Simulation summary

Crystal & Symmetry & System & expt. & Method & Remark & net magnetization [μB per atom] \\
\hline
vanadium(IV) oxide(R) & - & (001) surface, 7.0 Å slab & - & PBE+U & - & 0.33 \\
VTaO₄ & No. 65 & - & - & DFT (r2SCAN) & - & 0.33 \\
ordered FePS₁.₅Se₁.₅ & No. 8 & - & - & hybrid DFT (HSE06) & - & 0.80 \\
MnZn₄Se₅ & No. 160 & (11-20) surface, 8.2 Å slab & - & DFT (r2SCAN) & - & 0.50 \\
TiCrN₂ & No. 123 & (110) surface, 8.4 Å slab & - & DFT (LDA) & - & 0.62 \\
L12 Fe3Ni & Pm-3m & (111) surface, 8.3 Å film & - & DFT-PBEsol & - & 2.16 \\
MnFeNi₂ & No. 47 & (110) surface, 8.0 Å slab & - & DFT-PBEsol & not the ground state & 1.75 \\
fcc cobalt metal & - & (110) surface, 7.4 Å slab & - & DFT-PBEsol & - & 1.70 \\
marcasite-type chromium diantimonide & - & (010) surface, 13.5 Å slab & - & DFT-PBEsol & - & 0.93 \\
FeGa₂F₉ & No. 164 & - & - & PBE+U & - & 0.42 \\
Heusler Ni₂MnIn & - & (110) surface, 4.3 Å slab & - & DFT-PBEsol & - & 1.15 \\
Ru₄Co₃ & No. 166 & (11-20) surface, 3.9 Å slab & - & DFT-PBEsol & - & 0.59 \\
CoFe & No. 65 & - & CoFe (phase not stated): saturation moment per atom = 2.4 μB (293 K) & DFT (LDA) & - & 2.16 \\
CaMnBi₂ & No. 129 & (100) surface, 4.5 Å slab & - & DFT-PBE & not the ground state & 1.00 \\
CrSb (chromium monoantimonide) & - & thin (10-10)-oriented layer, film thickness ~10 Å & - & DFT-PBE & - & 1.48 \\
FeB-type manganese monoboride & - & - & saturation moment per atom = 0.93 μB (VSM) & DFT (LDA) & - & 0.85 \\